Simulation summary

* Cu2SnHfO4 (space group Cm): LDA+U D(E) averaged from about 0.2 eV below to about 0.2 eV above EF 0.104 states/eV per atom
* Ga2PAs (space group Ima2, No. 46): PET-OMAD-S (machine-learned potential) relative energy vs. P-4m2 ordering 0.782 meV per atom
* GaAl2N3 (space group P3m1, No. 156): r²SCANh calculated minimum vertical band gap 4.264 eV [expt.: GaAl2N3 (alloy, P63mc): band gap = 4.87 eV (film, optical transmittance and reflectance)]
* Ni2GaO4 (space group Fd-3m, No. 227): DFT (r2SCAN) magnetic moment per atom 0.43 μB per atom
* germanium carbide (space group P63/mmc, No. 194): PBE+D3(BJ) mean atomic volume 17.7 Å3/atom
* LiScMn2O4 (space group P4/nmm, No. 129): PBE+U largest local spin magnetic moment μ_spin 4.510 Bohr magnetons
* Ti2Nb2VN5 (space group R3m), +0.5% biaxial strain in the (0001) plane: MACE-MPA-0 (machine-learned potential) E_strained − E_unstrained 0.496 meV per atom, average in-plane normal stress (+ tensile, − compressive) 1.556 GPa
* magnesium zirconate (space group P4mm, No. 99): B3LYP calculated bandgap energy 4.19 eV
* Pb7S6Se (space group C2/m, No. 12), +2% uniaxial deformation along [001], cell otherwise fixed: mBJ (remark: doubtful) electron effective mass m* 0.22 m_e
* La2PtIn5Ga5 (space group I-4m2): AM05 D(E) averaged from about 0.4 eV below to about 0.4 eV above EF 0.362 states/eV per atom
* holmium oxytelluride (space group P-3m1, No. 164): DFT (PBEsol) largest local spin magnetic moment μ_spin 3.705 Bohr magnetons
* PbCdSeTe (space group R3m, No. 160), -0.8% [0001] uniaxial strain: DFT (r2SCAN) E_strained − E_unstrained 0.269 meV per atom, σ (uniaxial, tension positive) -0.373 GPa
* Sn2Pb3Si3 (space group P3m1): DFT (PBE) formation energy 0.38 eV atom⁻¹
* CrOI, 2D sheet: hybrid DFT (HSE06) (remark: not the ground state) largest local spin magnetic moment μ_spin 2.945 Bohr magnetons
* vanadium pentoxide (space group C2/m, No. 12): PBE+D3(BJ) total energy with respect to the Pmmn structure 161.3 meV per atom
* GeSe, sheet, -1.5% biaxial strain in its plane: hybrid DFT (HSE06) EA 3.19 eV
* Ta3MoS5Se3 (space group Cm, No. 8): DFT-LDA calculated bandgap energy 0.00 eV
* ditungsten carbide (space group P-3m1, No. 164), at the lattice parameters of Ta2C: DFT (PBEsol) mean nearest-neighbor separation 2.164 angstrom, mean bond length between the W site and its 3 nearest neighbours 2.164 angstrom
* SnSSe (space group P2/m), +3% uniaxial strain along [001]: MACE-MPA-0+D3(BJ) (machine-learned potential) E_strained − E_unstrained 6.383 meV per atom, σ (uniaxial, tension positive) 2.812 GPa
* IrCo3 (space group Cmc21, No. 36), (001) biaxial strain, ε = +1.6%: DFT (PBE) distance from cobalt to the furthest atom in its first coordination sphere 2.656 angstrom, strain component in the direction normal to (001) -1.072 %
* KCo2Al9 (space group P6/mmm, No. 191): DFT (PBEsol) ρ_calc 3.166 g/cm^3, mean nearest-neighbor separation 2.509 angstrom, lattice constant a 7.957 angstrom, c-axis length 3.824 angstrom, average distance from the Al site to the atoms in its nearest-neighbour shell 2.739 angstrom
* 3C-silicon carbide (space group F-43m, No. 216), -2.4% [001] uniaxial strain: GLLB-SC reciprocal of the direction-averaged inverse hole effective mass 0.549 m_e [expt.: unstrained SiC (3C, F-43m): hole mass = 0.45 m_e]
* W3MoS2Se6 (space group P3m1, No. 156), (0001) biaxial strain, ε = +1.6%: HSE06@PBE calculated bandgap energy 0.79 eV
* WHfSSe3 (space group P3m1, No. 156), at the lattice parameters of WMoSSe3: DFT (r2SCAN) calculated bandgap energy 0.00 eV